crystal; symmetry; case; measured; method; remark; result
gallium monosulfide; R-3m; -; GaS (3-layer polytype, R-3m): band gap 2.55 eV (film, room-temperature photoluminescence); N12-SX; -; theoretical direct band gap 2.769 eV
Ru5Rh3; Amm2; -; -; r2SCAN meta-GGA; -; enthalpy of formation 0.02 eV per atom
RaSrMgMoO6; F-43m; at the lattice parameters of BaSrMgMoO6; -; DFT (PBEsol); -; "lowest zone-center optical phonon frequency (negative if imaginary) -37.10 cm^-1; ⟨ε_∞⟩ 4.965; directionally averaged long-wavelength refractive index 2.228; n_e − n_o 0.000"
Ga4AlPSb4; R3m; -; -; HISS; doubtful; theoretical direct band gap 0.231 eV